Relaxed structures from a DFT study of interstitial C in YF3 (Pnma)

They can include metastable forms and reference structures, such as a clean host or a free molecule. Learned potentials proposed many of the starting structures, and made any amorphous part.

A periodic cell (CF144Y48, charge +3, atomic moments summing to 0.8 μB), relaxed in r2SCAN:
193
Lattice="0 -13.7217 0 12.7464 -6.8609 0 0 -6.8609 13.1298" pbc="T T T"
Y 7.198 -12.013 0.197
Y 0.827 -11.994 0.278
Y 0.848 -5.147 0.262
F 3.335 -15.433 0.365
F 9.694 -15.419 0.368
F 5.289 -13.297 0.448
F 3.335 -8.591 0.382
F 9.704 -8.607 0.386
Y 7.197 -5.155 0.388
F 11.694 -20.136 0.525
F 11.675 -17.587 0.489
F 11.699 -13.285 0.512
F 5.293 -10.721 0.457
F 11.709 -10.723 0.533
F 5.303 -3.868 0.535
F 5.308 -6.444 0.572
F 8.517 -17.586 1.68
F 2.118 -13.291 1.659
F 2.118 -10.719 1.658
F 8.471 -10.748 1.696
F 2.147 -6.431 1.653
F 8.511 -6.423 1.715
F 2.136 -3.864 1.672
F 6.521 -15.437 1.782
F 8.439 -13.221 1.785
Y 3.969 -12.004 1.824
F 0.146 -8.562 1.803
F 6.518 -8.589 1.84
F 0.149 -1.71 1.821
Y 10.412 -18.867 1.932
Y 10.426 -11.989 1.888
Y 4.01 -5.148 1.923
Y 8.738 -15.463 2.431
F 6.163 -12.019 2.388
F 12.612 -18.846 2.548
Y 2.361 -15.428 2.456
Y 2.372 -8.578 2.454
Y 8.732 -8.565 2.452
F 12.614 -12.005 2.567
F 6.236 -5.15 2.58
F 4.244 -16.707 2.716
F 10.63 -16.702 2.691
F 4.267 -14.115 2.737
F 10.592 -14.119 2.704
F 4.262 -9.893 2.728
F 10.611 -9.854 2.725
F 4.248 -7.305 2.747
F 10.618 -7.297 2.719
F 7.41 -16.727 3.829
F 7.44 -14.251 3.84
F 1.055 -14.143 3.848
F 1.07 -9.85 3.838
F 1.095 -7.291 3.845
F 7.494 -9.877 3.864
F 7.461 -7.306 3.915
F 1.08 -2.978 3.856
F 9.427 -18.828 4.003
F 3.069 -12.012 3.998
F 3.084 -5.143 3.999
Y 5.515 -15.456 4.122
Y 11.932 -15.411 4.065
F 9.499 -11.895 4.076
Y 5.555 -8.587 4.121
Y 11.932 -8.568 4.095
Y 7.284 -12.108 4.175
Y 7.203 -18.83 4.636
Y 0.811 -11.997 4.606
Y 0.892 -5.133 4.604
F 3.329 -15.406 4.766
F 9.708 -15.389 4.762
F 3.37 -8.617 4.786
F 9.695 -8.57 4.799
F 11.679 -20.115 4.876
F 5.312 -17.588 4.904
F 11.701 -17.539 4.868
F 11.734 -13.28 4.884
F 5.46 -10.797 4.91
F 11.739 -10.717 4.933
F 5.351 -6.45 4.936
F 5.477 -13.24 4.984
F 2.14 -17.584 6.039
F 8.503 -17.513 6.025
F 2.087 -13.283 6.023
F 8.435 -13.132 5.986
F 2.107 -10.716 6.013
F 2.144 -6.426 6.033
F 8.528 -20.002 6.066
F 8.181 -10.685 6.094
F 0.1 -15.457 6.202
F 6.505 -15.44 6.194
Y 3.912 -12.007 6.175
F 6.606 -8.651 6.242
F 0.127 -8.553 6.159
Y 4.031 -18.875 6.3
Y 10.438 -18.746 6.276
Y 10.528 -12.066 6.291
Y 8.825 -21.971 6.826
Y 2.334 -15.439 6.83
Y 8.704 -15.4 6.817
Y 2.31 -8.573 6.805
F 12.614 -18.83 6.918
F 6.248 -18.859 6.962
F 12.635 -12.016 6.954
F 6.432 -11.625 7.039
F 10.398 -9.887 7.039
F 10.707 -20.931 7.075
F 4.236 -16.708 7.069
F 10.607 -16.66 7.089
F 4.245 -14.101 7.052
F 10.587 -14.131 7.086
F 4.277 -9.906 7.098
F 4.233 -7.32 7.092
C 7.645 -11.117 7.244
F 7.574 -10.044 8.072
F 1.045 -16.728 8.23
F 7.44 -16.68 8.243
F 1.041 -14.158 8.21
F 7.369 -14.07 8.196
F 1.032 -9.851 8.205
F 1.043 -7.287 8.224
F 7.378 -21.081 8.256
F 9.409 -18.887 8.344
F 9.323 -12.056 8.346
F 3.049 -11.973 8.331
F 3.059 -18.864 8.368
Y 11.923 -22.312 8.489
Y 5.505 -15.467 8.456
Y 11.902 -15.425 8.516
Y 5.403 -8.52 8.562
Y 0.862 -18.872 9.024
Y 7.223 -18.842 9.025
Y 0.822 -11.999 8.993
F 9.648 -22.272 9.075
F 3.314 -15.428 9.103
F 3.276 -8.593 9.121
F 11.648 -24.459 9.233
F 9.687 -15.414 9.159
F 11.699 -20.169 9.28
F 5.304 -20.122 9.257
F 5.33 -17.57 9.273
F 11.672 -17.596 9.254
F 5.225 -13.301 9.275
F 11.676 -13.261 9.279
F 5.522 -10.762 9.292
Y 7.177 -12.34 9.552
F 8.509 -20.16 10.412
F 2.149 -20.149 10.414
F 2.15 -17.577 10.409
F 8.528 -17.602 10.432
F 2.11 -13.287 10.385
F 8.51 -10.769 10.407
F 2.103 -10.708 10.401
F 6.574 -22.326 10.493
F 0.141 -15.455 10.54
F 6.591 -15.294 10.511
F 8.683 -13.375 10.569
F 0.161 -8.582 10.556
Y 4.024 -18.852 10.673
Y 10.421 -18.892 10.671
Y 3.928 -11.992 10.658
Y 10.503 -12.003 10.782
Y 8.74 -22.291 11.244
Y 2.352 -15.434 11.202
Y 2.34 -8.564 11.232
F 12.666 -25.705 11.307
F 6.249 -18.874 11.278
F 12.613 -18.865 11.318
Y 8.792 -15.512 11.29
F 10.623 -23.568 11.447
F 4.271 -21.046 11.403
F 4.271 -16.681 11.423
F 4.264 -9.862 11.401
F 10.626 -21.028 11.456
F 10.661 -16.759 11.482
F 10.713 -14.189 11.498
F 4.222 -14.128 11.476
F 6.157 -12.104 11.457
F 7.418 -23.618 12.583
F 7.438 -21.033 12.615
F 1.057 -16.715 12.6
F 7.41 -16.725 12.593
F 1.064 -14.153 12.591
F 7.443 -14.155 12.649
F 1.073 -9.854 12.617
F 1.056 -7.279 12.608
F 3.033 -18.864 12.736
F 3.039 -11.989 12.727
F 9.421 -18.888 12.774
F 9.409 -12.008 12.779
Y 5.532 -22.316 12.865
Y 11.931 -22.287 12.861
Y 5.529 -15.416 12.873
Y 11.943 -15.445 12.888

A periodic cell (CF72Y24, charge +4), relaxed in r2SCAN with forces of up to 0.20 eV/Å left:
97
Lattice="6.3732 -6.8609 4.3766 -6.3732 -6.8609 -4.3766 6.3732 0 -8.7532" pbc="T T T"
F 2.197 -6.383 -11.374
Y 2.367 -8.408 -10.466
F 1.072 -7.223 -9.114
F 3.031 -5.119 -9.053
Y 5.576 -8.585 -8.983
F 5.359 -10.808 -8.395
Y 0.8 -5.082 -8.395
Y 5.425 -1.867 -8.429
F 3.341 -8.568 -8.338
F 5.349 -6.5 -8.171
F -1.055 -6.431 -8.169
F 5.282 -4.039 -8.244
F 8.613 -10.695 -7.067
F 8.635 -6.388 -7.071
F 8.226 -3.668 -7.124
F 6.545 -8.65 -6.957
F 2.076 -6.358 -6.982
F 2.14 -3.793 -7.021
Y 4.071 -11.985 -6.924
F 2.028 -10.824 -6.863
F 0.093 -8.573 -6.879
Y 3.994 -5.178 -6.782
F 6.592 -1.602 -6.683
Y 8.684 -8.605 -6.275
Y 2.317 -8.523 -6.315
F 4.351 -2.867 -6.27
F 6.265 -11.976 -6.205
F 4.245 -9.857 -6.165
F 6.24 -5.154 -6.191
Y 2.338 -1.688 -6.233
F 4.216 -7.298 -6.055
F -0.239 -5.013 -6.131
F 4.268 -0.42 -6.104
F -2.162 -7.331 -6.01
F 7.44 -9.861 -4.901
F 1.03 -9.725 -4.851
F 1.015 -7.264 -4.857
F 7.401 -7.27 -4.938
F 3.27 -12.041 -4.798
F -3.4 -5.216 -4.814
F 9.391 -5.102 -4.808
F 1.032 -2.946 -4.837
Y 1.136 -11.913 -4.652
Y 5.518 -8.598 -4.731
F 3.008 -5.088 -4.733
F 7.476 -2.965 -4.741
Y -0.859 -8.526 -4.62
Y 5.528 -1.685 -4.544
F 3.298 -8.611 -4.075
Y 7.147 -5.15 -4.136
Y 0.789 -5.145 -4.108
F 9.606 -8.356 -4.035
F 3.3 -1.753 -4.035
F -3.058 -8.692 -3.928
F 5.267 -6.461 -3.874
F 11.724 -6.438 -3.887
F 5.242 -3.863 -3.949
F 5.275 -10.692 -3.843
F -1.119 -6.388 -3.829
F -1.067 -3.808 -3.775
F -0.88 -10.957 -3.75
F 2.107 -13.44 -2.866
F 1.96 -10.886 -2.841
F 2.066 -6.413 -2.712
F 2.074 -3.811 -2.679
F 6.498 -8.641 -2.643
F 8.42 -6.376 -2.562
Y 3.935 -5.144 -2.568
Y 3.937 -12.094 -2.489
F 0.014 -8.582 -2.539
Y -2.287 -5.091 -2.314
Y 2.19 -8.615 -2.126
F 6.083 -5.132 -1.903
F 3.963 -9.95 -1.751
F -0.108 -5.187 -1.808
Y 2.416 -1.763 -1.78
F -2.178 -9.742 -1.652
F 4.124 -7.32 -1.652
F -2.084 -7.232 -1.579
F 4.265 -3.042 -1.607
F -2.043 -2.813 -1.499
Y 5.42 -8.842 -0.67
F 1.083 -9.944 -0.593
F 0.809 -2.949 -0.64
F 1.129 -7.37 -0.498
F 7.111 -7.283 -0.54
F 1.006 -0.496 -0.459
F 3.004 -5.023 -0.37
Y 0.775 -5.234 0.223
Y 0.937 -12.013 0.437
F 3.553 -8.571 0.589
F 5.056 -6.596 0.672
F 6.243 -8.061 1.76
Y 3.684 -4.685 1.758
C 5.564 -6.935 1.873
F 6.25 -5.886 2.297
F 4.53 -7.101 2.706

A periodic cell (CF72Y24), relaxed in r2SCAN with forces of up to 0.46 eV/Å left:
97
Lattice="6.3732 -6.8609 4.3766 -6.3732 -6.8609 -4.3766 6.3732 0 -8.7532" pbc="T T T"
F 2.094 -6.412 -11.493
Y 2.326 -8.582 -10.722
F 1.056 -7.298 -9.316
F 3.063 -5.122 -9.182
Y 5.598 -1.724 -9.016
F 3.335 -8.583 -8.468
Y 0.857 -5.134 -8.522
F 5.334 -10.674 -8.243
F 5.339 -6.497 -8.236
F -1.026 -6.432 -8.236
F 5.347 -3.889 -8.221
C 6.9 -8.583 -7.44
F 2.133 -10.745 -7.166
F 2.136 -6.422 -7.163
F 8.52 -10.706 -7.093
F 8.525 -6.46 -7.096
F 8.469 -3.891 -7.119
F 2.155 -3.848 -7.116
F 0.14 -8.582 -6.974
F 6.518 -1.722 -6.966
Y 4.024 -12.001 -6.848
Y 4.025 -5.167 -6.849
F 5.816 -8.616 -6.594
Y 2.355 -8.582 -6.384
F 6.222 -11.968 -6.191
F -0.106 -5.152 -6.188
F 6.224 -5.194 -6.191
Y 2.4 -1.724 -6.25
Y 8.887 -8.583 -6.148
F -2.106 -7.307 -6.068
F 4.276 -3.008 -6.046
F 4.275 -0.437 -6.048
F 4.083 -9.93 -5.893
F 4.1 -7.245 -5.903
F 1.092 -9.866 -4.957
F 1.093 -7.301 -4.957
F 7.379 -9.835 -4.896
F -5.297 -7.298 -4.908
F 7.37 -7.332 -4.908
F 1.102 -3.008 -4.881
F 7.429 -3.005 -4.941
F 3.054 -12.091 -4.785
F 9.434 -5.184 -4.807
F -3.296 -5.148 -4.756
F 3.054 -5.08 -4.789
Y -0.794 -8.582 -4.715
Y 5.555 -1.722 -4.66
Y 5.439 -8.584 -4.383
Y 0.874 -12.004 -4.121
Y 0.874 -5.162 -4.122
Y 7.229 -5.17 -4.147
F -3.036 -8.582 -4.039
F 9.766 -8.584 -3.962
F 3.349 -1.722 -4.004
F -1.021 -10.724 -3.895
F 3.294 -8.579 -3.894
F -1.021 -6.443 -3.893
F -1.021 -3.875 -3.878
F 5.347 -3.872 -3.858
F 5.324 -10.751 -3.814
F 5.323 -6.414 -3.813
F 11.719 -6.417 -3.843
F 2.204 -10.741 -2.764
F 2.205 -6.423 -2.765
F 2.149 -13.296 -2.695
F 0.171 -8.585 -2.652
F 8.527 -6.461 -2.745
F 2.151 -3.87 -2.696
F 0.184 -1.722 -2.571
Y 4.05 -12.034 -2.453
F 6.549 -8.582 -2.479
Y -2.349 -5.136 -2.523
Y 4.05 -5.132 -2.452
Y 2.41 -8.583 -1.876
Y 2.373 -1.722 -1.921
F -0.143 -12.009 -1.83
F -2.182 -9.909 -1.775
F -2.182 -7.254 -1.772
F -0.144 -5.157 -1.83
F 6.266 -5.153 -1.81
F 4.295 -9.86 -1.669
F 4.295 -7.305 -1.666
F -2.02 -3.034 -1.664
F 4.268 -2.998 -1.69
F 1.094 -9.949 -0.683
F 1.095 -7.216 -0.689
Y -0.832 -8.582 -0.586
F 7.475 -7.298 -0.506
F 1.078 -3.01 -0.532
F 3.078 -5.156 -0.381
Y 5.577 -8.584 -0.24
Y 0.835 -11.996 0.246
Y 0.836 -5.171 0.243
F 3.396 -8.586 0.401
F 5.353 -6.43 0.499
Y 4.026 -5.168 1.855
F 4.355 -7.273 2.713

A periodic cell (CF72Y24, charge -2), relaxed in r2SCAN with forces of up to 0.28 eV/Å left:
97
Lattice="6.3732 -6.8609 4.3766 -6.3732 -6.8609 -4.3766 6.3732 0 -8.7532" pbc="T T T"
F 2.149 -6.381 -11.541
Y 2.341 -8.532 -10.706
F 1.048 -7.182 -9.427
F 3.034 -5.094 -9.181
Y 5.513 -8.537 -9.046
Y 5.528 -1.681 -9.041
Y 0.847 -5.127 -8.476
F 3.327 -8.506 -8.428
F 5.301 -10.693 -8.25
F -1.098 -6.299 -8.301
F 5.287 -6.391 -8.232
F 5.304 -3.837 -8.235
F 2.413 -10.729 -7.211
F 8.502 -10.669 -7.094
F 8.505 -6.411 -7.124
F 2.171 -6.34 -7.112
F 2.117 -3.817 -7.115
F 8.5 -3.822 -7.145
F 6.568 -1.681 -7.069
F 6.523 -8.522 -6.973
F 0.251 -10.003 -6.904
C 0.042 -8.386 -6.902
Y 4.095 -11.986 -6.766
Y 4.035 -5.102 -6.779
Y 2.241 -8.547 -6.339
Y 8.71 -8.52 -6.283
Y 2.347 -1.667 -6.292
F 6.303 -11.934 -6.219
F -0.15 -5.159 -6.157
F 6.278 -5.138 -6.215
F 4.192 -2.944 -6.125
F 4.345 -9.861 -5.984
F -2.283 -7.164 -5.969
F 4.229 -7.248 -6.021
F 4.234 -0.393 -6.043
F -5.355 -7.233 -4.953
F 7.418 -2.983 -4.994
F 7.429 -9.815 -4.913
F 7.425 -7.239 -4.899
F 9.346 -5.16 -4.883
F 1.029 -2.976 -4.933
F 2.966 -5.142 -4.778
F 3.036 -11.947 -4.733
F 1.193 -9.813 -4.697
Y -0.807 -8.526 -4.74
Y 5.528 -8.525 -4.651
F 1.173 -7.217 -4.712
F -3.33 -5.052 -4.745
Y 5.539 -1.676 -4.593
Y 0.828 -11.955 -4.088
Y 0.821 -5.122 -4.081
F 5.12 -3.986 -4.09
F -3.129 -8.549 -4.027
F 9.688 -8.52 -4.01
Y 7.202 -5.03 -4.044
F 3.26 -1.68 -4.018
F -1.052 -10.703 -3.891
F 3.428 -8.539 -3.863
F -1.072 -6.376 -3.859
F 11.69 -6.386 -3.852
F 5.365 -10.668 -3.791
F 5.324 -6.417 -3.836
F -1.059 -3.812 -3.83
F 2.088 -13.237 -2.727
F 8.519 -6.373 -2.706
F 2.095 -3.829 -2.739
F 2.134 -10.72 -2.612
F 6.513 -8.522 -2.562
F 2.136 -6.351 -2.613
F 0.122 -1.689 -2.584
Y 4.02 -11.962 -2.457
F 0.135 -8.534 -2.495
Y -2.366 -5.101 -2.477
Y 4.02 -5.115 -2.467
Y 2.337 -8.538 -1.918
Y 2.341 -1.679 -1.926
F -0.165 -11.938 -1.805
F -0.17 -5.125 -1.792
F -2.145 -9.827 -1.692
F -2.142 -7.244 -1.694
F 6.183 -5.31 -1.743
F -2.146 -2.957 -1.661
F 4.248 -9.828 -1.624
F 4.224 -7.258 -1.617
F 4.131 -3.019 -1.648
F 1.018 -2.983 -0.574
F 1.05 -9.812 -0.491
F 1.039 -7.253 -0.499
F 7.436 -7.27 -0.507
F 3.042 -5.127 -0.37
Y 5.542 -8.531 -0.28
Y 0.834 -11.954 0.252
Y 0.818 -5.114 0.28
F 3.326 -8.545 0.401
F 5.325 -6.412 0.565
Y 3.999 -5.103 1.885
F 4.239 -7.256 2.708

A periodic cell (CF72Y24, charge -3, atomic moments summing to 0.7 μB), relaxed in r2SCAN with forces of up to 0.24 eV/Å left:
97
Lattice="6.3732 -6.8609 4.3766 -6.3732 -6.8609 -4.3766 6.3732 0 -8.7532" pbc="T T T"
F 2.044 -6.328 -11.579
Y 2.412 -8.607 -10.706
F 4.097 -7.013 -10.284
F 1.058 -7.223 -9.366
F 2.981 -5.004 -9.158
Y 5.453 -8.534 -9.097
Y 5.521 -1.68 -9.034
Y 0.825 -5.117 -8.505
F 3.298 -8.537 -8.302
F 5.274 -3.845 -8.253
F -1.025 -6.42 -8.187
F 5.29 -6.374 -8.208
F 5.411 -13.418 -7.951
F 5.397 -10.548 -8.024
F 8.427 -10.642 -7.155
F 0.262 -8.552 -7.151
F 2.114 -10.707 -7.074
F 2.125 -6.384 -7.136
F 8.413 -6.413 -7.119
F 8.283 -3.869 -7.139
F 2.106 -3.837 -7.079
F 6.474 -1.782 -6.956
Y 4.036 -11.964 -6.924
F 6.481 -8.484 -6.866
Y 3.992 -5.122 -6.841
Y 2.275 -8.528 -6.263
Y 8.68 -8.529 -6.315
Y 2.366 -1.714 -6.297
F -0.101 -5.107 -6.146
F 6.144 -5.133 -6.135
F 4.242 -3.006 -6.062
F 6.121 -11.927 -6.047
F 4.162 -9.808 -5.958
F -2.042 -7.32 -5.96
F 4.203 -7.242 -6.05
F 4.192 -0.433 -5.976
F 3.143 -12.012 -4.918
F 0.999 -9.802 -4.927
F 7.439 -9.818 -4.895
F 7.432 -7.259 -4.874
F 1.036 -7.207 -4.937
F 1.058 -2.993 -4.905
F 7.435 -3.001 -4.928
F -3.291 -5.064 -4.787
F 3.028 -5.109 -4.769
F 9.288 -5.112 -4.77
Y 5.53 -8.537 -4.678
Y 5.583 -1.687 -4.709
Y 1.023 -11.988 -4.223
Y -1.069 -8.719 -4.223
F -3.365 -8.388 -4.163
Y 0.818 -5.168 -4.066
Y 7.19 -5.114 -4.098
F 9.704 -8.59 -3.958
F 3.388 -1.822 -4.001
F 3.403 -8.369 -3.949
F 5.287 -6.397 -3.871
F 5.351 -10.67 -3.79
F -1.106 -6.419 -3.773
F -1.048 -3.848 -3.842
F 5.304 -3.814 -3.838
F 2.569 -10.528 -3.007
F 2.437 -13.39 -2.935
F 0.481 -8.429 -2.695
F 2.195 -6.369 -2.691
F 8.527 -6.427 -2.734
F 2.143 -3.846 -2.726
F 6.542 -8.52 -2.594
F 0.176 -1.765 -2.614
Y -2.453 -5.068 -2.512
Y 4.048 -5.091 -2.459
Y 4.118 -12.009 -2.404
F 0.89 -11.813 -2.101
C -1.969 -9.585 -2.133
Y 2.384 -1.683 -1.961
Y 2.472 -8.533 -1.886
F 6.285 -5.187 -1.899
F -0.159 -5.116 -1.837
F -2.17 -2.982 -1.682
F 4.365 -9.795 -1.589
F 4.314 -7.194 -1.59
F 4.217 -3.002 -1.579
F -1.064 -12.089 -1.073
F 0.946 -0.36 -0.712
F 1.065 -9.765 -0.583
F 7.487 -7.303 -0.551
F 1.038 -7.238 -0.553
F 0.99 -2.984 -0.594
F 2.985 -5.117 -0.431
Y 5.59 -8.525 -0.229
Y 0.769 -11.946 0.08
Y 0.768 -5.133 0.22
F 5.432 -4.127 0.312
F 3.337 -8.529 0.381
F 5.457 -6.474 0.654
Y 3.902 -5.006 1.8
F 4.153 -7.357 2.738

A periodic cell (CF72Y24, charge -1, atomic moments summing to 0.6 μB), relaxed in r2SCAN with forces of up to 0.20 eV/Å left:
97
Lattice="6.3732 -6.8609 4.3766 -6.3732 -6.8609 -4.3766 6.3732 0 -8.7532" pbc="T T T"
F 2.123 -6.419 -11.451
Y 2.35 -8.568 -10.666
F 1.051 -7.293 -9.279
F 3.043 -5.154 -9.14
Y 5.533 -8.573 -9.021
Y 5.533 -1.722 -9.021
Y 0.836 -5.148 -8.473
F 3.334 -8.496 -8.36
F 5.319 -6.425 -8.267
F 5.311 -3.868 -8.262
F 5.333 -10.711 -8.165
F -1.024 -6.441 -8.188
F 2.307 -10.645 -7.211
F 8.495 -10.72 -7.086
F 2.114 -6.427 -7.088
F 8.511 -6.424 -7.092
F 2.139 -3.866 -7.107
F 8.516 -3.865 -7.1
F 6.526 -8.567 -6.964
F 6.524 -1.736 -6.959
F 0.138 -8.616 -6.938
Y 4.023 -5.16 -6.868
Y 4.038 -12.014 -6.788
Y 2.357 -8.589 -6.289
Y 8.726 -8.583 -6.3
F 6.213 -5.149 -6.26
Y 2.38 -1.725 -6.275
F 6.248 -12.01 -6.152
F -0.146 -5.153 -6.18
F 4.236 -7.313 -6.096
F 4.273 -9.853 -5.978
F -2.138 -7.282 -6.023
F 4.253 -3.029 -6.039
F 4.289 -0.464 -5.976
F 1.025 -3.058 -4.952
F 7.424 -9.862 -4.909
F 1.077 -9.835 -4.873
F -5.321 -7.301 -4.88
F 1.019 -7.294 -4.927
F 7.432 -7.329 -4.925
F 7.436 -2.983 -4.922
F 9.503 -5.154 -4.805
F 2.994 -5.149 -4.806
F 3.148 -12.02 -4.677
F -3.33 -5.128 -4.737
Y -0.856 -8.607 -4.647
Y 5.537 -8.557 -4.633
Y 5.552 -1.743 -4.624
Y 7.289 -5.173 -4.207
Y 0.866 -12.019 -4.056
Y 0.784 -5.159 -4.123
F 9.726 -8.66 -3.989
F -3.044 -8.552 -3.951
F 3.323 -8.547 -3.987
F 5.227 -6.429 -3.986
F 3.365 -1.766 -3.974
F -1.083 -6.435 -3.857
F -1.076 -3.858 -3.859
F 5.327 -3.875 -3.855
F 5.35 -10.711 -3.814
F 11.7 -6.452 -3.791
F -1.037 -10.6 -3.606
F 8.733 -6.544 -2.859
F 2.063 -3.861 -2.76
F 2.174 -10.691 -2.684
F 2.075 -6.446 -2.745
F 2.144 -13.259 -2.632
F 6.537 -8.537 -2.555
Y 3.927 -5.148 -2.599
F 0.146 -8.52 -2.548
Y -2.358 -5.146 -2.466
F 0.088 -1.744 -2.534
Y 4.035 -12 -2.442
Y 2.356 -8.568 -1.905
C 6.87 -5.429 -1.926
Y 2.315 -1.694 -1.943
F -0.155 -5.151 -1.816
F -0.202 -12.045 -1.681
F 4.27 -9.834 -1.664
F -2.133 -7.284 -1.671
F 4.232 -7.266 -1.683
F -2.144 -3.012 -1.676
F 4.114 -2.933 -1.662
F -2.181 -9.846 -1.571
F 5.611 -4.713 -1.318
F 1.048 -9.86 -0.526
F 1.068 -7.293 -0.511
F 1.063 -2.998 -0.53
F 3.006 -5.148 -0.439
Y 5.561 -8.551 -0.286
F 7.547 -7.47 -0.328
Y 0.823 -12.011 0.295
Y 0.848 -5.139 0.256
F 3.333 -8.571 0.377
F 5.339 -6.456 0.583
Y 4.034 -5.144 1.922
F 4.222 -7.31 2.741

A periodic cell (CF72Y24), relaxed in r2SCAN:
97
Lattice="6.3732 -6.8609 4.3766 -6.3732 -6.8609 -4.3766 6.3732 0 -8.7532" pbc="T T T"
F 2.049 -6.445 -11.521
Y 2.358 -8.568 -10.655
F 1.057 -7.293 -9.291
F 3.009 -5.147 -9.223
Y 5.545 -8.556 -9.03
Y 5.544 -1.738 -9.03
Y 0.837 -5.146 -8.521
F 3.329 -8.57 -8.387
F 5.3 -10.721 -8.258
F -1.062 -6.43 -8.277
F 5.349 -6.476 -8.129
F 5.346 -3.819 -8.131
F 2.135 -10.725 -7.097
F 8.423 -10.709 -7.145
F 2.138 -6.42 -7.113
F 2.138 -3.872 -7.114
F 0.143 -8.569 -6.97
F 6.538 -8.582 -6.964
F 8.557 -6.449 -7.035
F 8.556 -3.845 -7.035
F 6.538 -1.711 -6.965
Y 4.022 -12.007 -6.852
Y 4.032 -5.146 -6.864
Y 2.356 -8.588 -6.314
Y 8.732 -8.586 -6.279
F -0.166 -5.148 -6.277
Y 2.356 -1.704 -6.315
F 6.221 -12.007 -6.215
F 4.254 -9.858 -6.078
F 6.211 -5.145 -6.101
F 4.253 -0.435 -6.079
F -2.124 -7.269 -6.038
F 4.221 -7.302 -6.017
F 4.221 -2.99 -6.018
F 1.065 -7.316 -4.956
F 1.063 -2.977 -4.957
F 1.059 -9.858 -4.922
F 7.43 -9.86 -4.914
F -5.341 -7.296 -4.946
F 7.425 -7.295 -4.899
F 7.425 -2.997 -4.899
F 3.051 -12.006 -4.781
F -3.372 -5.146 -4.808
F 3.138 -5.145 -4.827
F 9.423 -5.146 -4.76
Y 5.534 -8.574 -4.656
Y 5.534 -1.719 -4.657
Y -0.826 -8.561 -4.639
Y 0.949 -5.146 -4.314
Y 0.848 -12.007 -4.123
Y 7.202 -5.146 -4.08
F 3.345 -8.645 -3.999
F 9.702 -8.584 -4.011
F -3.05 -8.546 -3.987
F 3.345 -1.648 -3.999
F 5.312 -10.723 -3.899
F -1.022 -6.406 -3.853
F 11.672 -6.433 -3.882
F -1.021 -3.887 -3.852
F -1.013 -10.713 -3.832
F 5.323 -6.439 -3.81
F 5.322 -3.853 -3.809
F 2.292 -6.513 -2.861
F 2.29 -3.779 -2.862
F 2.135 -13.287 -2.733
F 2.135 -10.725 -2.734
F 8.509 -6.427 -2.72
F 6.516 -8.584 -2.593
F 0.163 -8.532 -2.586
Y -2.513 -5.147 -2.648
F 0.163 -1.762 -2.586
Y 4.02 -12.007 -2.526
Y 4.044 -5.146 -2.411
Y 2.375 -8.587 -1.927
C 0.663 -5.147 -1.914
Y 2.374 -1.705 -1.927
F -0.118 -12.007 -1.824
F 6.253 -5.146 -1.798
F 4.25 -9.887 -1.66
F -2.094 -9.834 -1.677
F -2.164 -7.262 -1.683
F -2.164 -3.032 -1.683
F 4.264 -7.313 -1.618
F 4.263 -2.981 -1.618
F -0.676 -5.149 -1.409
F 1.032 -9.858 -0.569
F 1.065 -7.277 -0.546
F 7.433 -7.295 -0.545
F 1.065 -3.016 -0.545
Y 5.547 -8.593 -0.262
F 3.158 -5.147 -0.281
Y 0.771 -12.007 0.227
F 3.323 -8.609 0.389
Y 0.916 -5.147 0.438
F 5.361 -6.441 0.545
Y 4.075 -5.147 1.935
F 4.279 -7.321 2.7
